First-principles data

A W-on-vanadium substitution in magnesium vanadium oxide (MgVO3) (No. 63) (substitution level 1/8) was studied in BEEF-vdW, where its total spin magnetic moment of the cell equals 7 μ_B and its largest atomic spin magnetic moment equals 1.001 μ_B. hafnium niobium titanium carbide (HfNbTi3C5) (No. 107) was studied in PBEsol, where its density of states within about 0.4 eV of the Fermi energy equals 0.236 states/eV per atom. An Ag-on-Au substitution in BaMg2Au2 intermetallic (No. 139) (substitution level 1/10) was studied in r2SCAN, where its substitutional energy equals 1.10 eV. Within r2SCAN, the (10-10) surface plane of WRh3 intermetallic (No. 194) (slab thickness = 9.4 Å) is found to have a density of states within about 0.2 eV of the Fermi energy of 0.921 states/eV per atom. Zr4GaCo (I422) was studied in r2SCAN (remark: doubtful: the cell and its end members may not have kept one structure), where its mixing energy relative to Zr2Co and Zr2Ga in the I4/mcm structure equals 59.28 meV per atom. A Cd-on-Ca substitution in ordered Ba0.5Sr0.25Ca0.25 (No. 216) (substitution level 1/8) was studied in r2SCAN, where its substitutional energy equals -0.07 eV. Within PBEsol, the (001) surface plane of PtPd2Cu intermetallic (No. 63) (slab thickness = 9.6 Å) is found to have an electron work function of 5.37 eV. lead mercury fluoride (Pb2HgF6) (No. 71) was studied in HISS+SOC, where its calculated Eg^dir equals 5.050 eV. PdNiSn intermetallic (No. 189) was studied in MACE-MPA-0 (machine-learned potential), where its softest optical mode frequency at q = 0 (negative if unstable) equals 68.10 cm-1. Within HISS, the (110) surface plane of Ca2Mg3Y intermetallic (No. 123) (slab thickness = 8.1 Å) is found to have a calculated band gap Eg of 0.00 eV. Within r2SCAN, a neutral Sn vacancy (10-fold site) in Ni2Sn3 (P63/mmc) (30-atom cell, Sn-rich) is found to have a formation energy of 1.46 eV. A neutral Ni-site vacancy (next to 2 Mo and 10 Ni) in MoNi8 intermetallic (No. 139) (supercell of 27 atoms) was studied in r2SCAN, where its mean outward displacement of first-shell atoms from the defect site equals -0.024 Å and its greatest distance moved by any host atom equals 0.039 Å. The (001) surface plane of scandium indium nitride (Sc2InN) (No. 63) (slab thickness = 9.0 Å) was studied in HSE12 (remark: doubtful: it includes the strain energy of another functional's geometry), where its specific surface energy equals 1.05 J/m². The (10-10) surface plane of Fe2Rh3Cu intermetallic (No. 164) (slab thickness = 7.2 Å) was studied in r2SCAN, where its magnetic moment per atom equals 1.64 μB/atom. A neutral Te-on-Cd antisite defect (site 3 of 4) in ordered CdSe0.75Te0.25 (No. 6) (supercell of 32 atoms) was studied in r2SCAN, where its calculated largest spacing between adjacent energy levels near the Fermi level equals 0.297 eV and its calculated HOMO-LUMO gap equals 0.297 eV. Within r2SCAN, the (010) surface plane of Cu2SiTe3 (No. 9) (slab thickness = 12.5 Å) (remark: doubtful: the gap is so narrow that the bands may be crossed or inverted) is found to have a calculated Eg^dir of 0.422 eV. Sn3InGe11C3 (No. 1) (far configuration) was studied in r2SCAN+rVV10, where its density of states within about 0.4 eV of the Fermi energy equals 0.121 states/eV per atom. Within PET-OMat-S (machine-learned potential), Co5Pd2 intermetallic (No. 12) is found to have a V/N of 12.3 Å³ per atom. Y substituting for Yb in YbPdCu4 (F-43m) (1 in 4) was studied in r2SCAN (remark: doubtful), where its unit-cell parameter a equals 6.997 Å, its mean distance between the dopant and its 16 nearest neighbours equals 2.939 Å and its relative variation of the volume per atom equals 0.333 %. The (11-20) surface plane of CoAg2Al2 intermetallic (No. 160) (slab thickness = 4.2 Å) was studied in PBEsol+DMFT, where its calculated band gap Eg equals 0.00 eV. A Zn-on-In substitution in V4InC2Sb (No. 187) (substitution level 1/4) was studied in PET-OMAD-S (machine-learned potential), where its substitutional energy equals 0.15 eV. Within LDA, the (100) surface plane of MgSO4 (No. 82) (slab thickness = 13.1 Å) is found to have an ionisation energy of 8.40 eV. SrMg5Pd2 intermetallic (No. 71) was studied in PBEsol, where its formation energy equals -0.40 eV/atom. Experiment gives LaNbO4 (C2/c) an optical gap of 4.35 eV (from a fit that allows for excitons, at an unstated temperature, by diffuse reflectance, on a powder). A Ni-on-Nb substitution in monoclinic LaNbO4 (substitution level 1/4) was studied in HSE06, where its calculated largest spacing between adjacent energy levels near the Fermi level equals 1.945 eV, its calculated HOMO-LUMO gap equals 0.947 eV, its total spin magnetic moment of the cell equals 5 μ_B and its largest atomic spin magnetic moment equals 2.152 μ_B. Within HSE12s, Ti2AlSn intermetallic (No. 123) is found to have a density of states within about 0.4 eV of the Fermi energy of 0.480 states/eV per atom. Within HSE06, the (11-20) surface of AgSnBi (R-3m) (9.0 Å film) is found to have an electron work function of 4.45 eV. hafnium zirconium titanium nitride (Hf2ZrTiN4) (No. 156) was studied in r2SCAN, where its density of states within about 0.4 eV of the Fermi energy equals 0.276 states/eV per atom. Within HISS, calcium aluminum selenide (CaAl2Se4) (No. 97) (remark: doubtful) is found to have an electron band mass of 0.22 m₀. The (11-20) surface plane of barium platinum telluride (BaPtTe) (No. 194) (slab thickness = 9.2 Å) was studied in HSE06, where its electron affinity equals 2.94 eV. A Hf-on-Zr substitution (site 3 of 7) in Zr7TaC4N4 (No. 6) (substitution level 1/21) was studied in r2SCAN, where its density of states within about 0.4 eV of the Fermi energy equals 0.290 states/eV per atom. A neutral La interstitial in La4Rh3 (I-43d) (28-atom cell, Rh-rich) was studied in vdW-DF3-opt2 (remark: doubtful: it includes the strain energy of another functional's geometry), where its formation energy equals 3.18 eV. The (11-20) surface plane of chromium nitride (CrN) (No. 194) (slab thickness = 5.3 Å) was studied in PET-OMat-S (machine-learned potential), where its specific surface energy equals 2.22 J/m².